DFT results

1. ZrNH [F$\bar{4}$3m], compare: mixture: DFT-PBEsol GGA-PBEsol atomic volume 10.26 Å³ per atom, PBEsol formation enthalpy ΔH$_{f}$ at 0 K -1.216 eV atom⁻¹
2. LaY2Ge6 [P-4m2], compare: mixture: DFT-PBEsol GGA-PBEsol atomic volume 21.26 Å³ per atom, PBEsol formation enthalpy ΔH$_{f}$ at 0 K -0.700 eV atom⁻¹
3. U$_{2}$Ca$_{2}$Na$_{13}$P$_{3}$ [R$\bar{3}$m], compare: mixture: DFT-PBEsol GGA-PBEsol atomic volume 33.35 Å³ per atom, PBEsol formation enthalpy ΔH$_{f}$ at 0 K -0.288 eV atom⁻¹, largest magnetic moment on any atom in GGA-PBEsol 1.50 Bohr magnetons
4. Mo$_{3}$Li$_{4}$Cs$_{2}$O$_{12}$ [P1], compare: elements: DFT-PBEsol GGA-PBEsol atomic volume 18.78 Å³ per atom, PBEsol formation enthalpy ΔH$_{f}$ at 0 K -2.173 eV atom⁻¹
5. BaMg2Sb2 [I4/mmm], compare: structure: DFT-PBEsol GGA-PBEsol atomic volume 29.78 Å³ per atom, PBEsol formation enthalpy ΔH$_{f}$ at 0 K -0.760 eV atom⁻¹; vs measured: BaMg2Sb2 (P-3m1): volume = 31.92 Å³/atom (diffraction)
6. Ta$_{6}$Ni$_{2}$C$_{3}$S$_{6}$ [P$\bar{3}$m1], compare: mixture: DFT-PBEsol GGA-PBEsol atomic volume 14.36 Å³ per atom, PBEsol formation enthalpy ΔH$_{f}$ at 0 K -0.901 eV atom⁻¹
7. RbCsO [F$\bar{4}$3m], compare: mixture: DFT-PBEsol GGA-PBEsol atomic volume 27.11 Å³ per atom, PBEsol formation enthalpy ΔH$_{f}$ at 0 K -0.969 eV atom⁻¹
8. CsTaTe3 [P63/mmc, No. 194], compare: unasked: DFT-PBEsol GGA-PBEsol atomic volume 34.30 Å³ per atom, PBEsol formation enthalpy ΔH$_{f}$ at 0 K -0.582 eV atom⁻¹
9. Rh$_{2}$ErLi [Fm$\bar{3}$m], compare: mixture: DFT-PBEsol (remark: 4f levels left out) GGA-PBEsol atomic volume 15.39 Å³ per atom, PBEsol formation enthalpy ΔH$_{f}$ at 0 K -0.491 eV atom⁻¹
10. BiTe [P$\bar{3}$m1], compare: elements: DFT-PBEsol GGA-PBEsol atomic volume 33.63 Å³ per atom, PBEsol formation enthalpy ΔH$_{f}$ at 0 K -0.188 eV atom⁻¹; vs measured: volume = 33.94 Å³/atom (diffraction), formation enthalpy = -34 kJ/mol (298 K, EMF of concentration cells)
11. CdBiNa$_{3}$O$_{5}$ [P$\bar{1}$], compare: mixture: DFT-PBEsol GGA-PBEsol atomic volume 13.01 Å³ per atom, PBEsol formation enthalpy ΔH$_{f}$ at 0 K -1.371 eV atom⁻¹
12. Cd(OH)Cl·4H$_{2}$O [P1], compare: mixture: DFT-PBEsol GGA-PBEsol atomic volume 9.72 Å³ per atom, PBEsol formation enthalpy ΔH$_{f}$ at 0 K -1.094 eV atom⁻¹
13. Pt$_{2}$C$_{2}$O$_{2}$Cl$_{3}$ [Cm], compare: mixture: DFT-PBEsol GGA-PBEsol atomic volume 23.55 Å³ per atom, PBEsol formation enthalpy ΔH$_{f}$ at 0 K -0.556 eV atom⁻¹
14. DyLi$_{3}$S$_{3}$ [Pm], compare: mixture: DFT-PBEsol (remark: 4f levels left out) GGA-PBEsol atomic volume 18.94 Å³ per atom, PBEsol formation enthalpy ΔH$_{f}$ at 0 K -1.621 eV atom⁻¹
15. Br$_{2}$O$_{3}$ [P1], compare: elements: DFT-PBEsol GGA-PBEsol atomic volume 21.91 Å³ per atom, PBEsol formation enthalpy ΔH$_{f}$ at 0 K 0.190 eV atom⁻¹
16. ZnSiO3 [Cmme], compare: mixture: DFT-PBEsol GGA-PBEsol atomic volume 14.01 Å³ per atom, PBEsol formation enthalpy ΔH$_{f}$ at 0 K -2.278 eV atom⁻¹; vs measured: ZnSiO3 (C2/c): volume = 11.05 Å³/atom (diffraction); ZnSiO3 (phase not stated): formation enthalpy = -294.6 kcal/mol (298 K)